Computed values

formula & symmetry & case & theory & V/N [Å^3/atom] & measured \\
\hline
AlBaBO$_3$F$_2$ & P6$_3$/m & at 8 GPa & r2SCAN & 11.1 & AlBaBO3F2 (P63/m) at ambient pressure: volume = 12.12 Å³/atom (diffraction) \\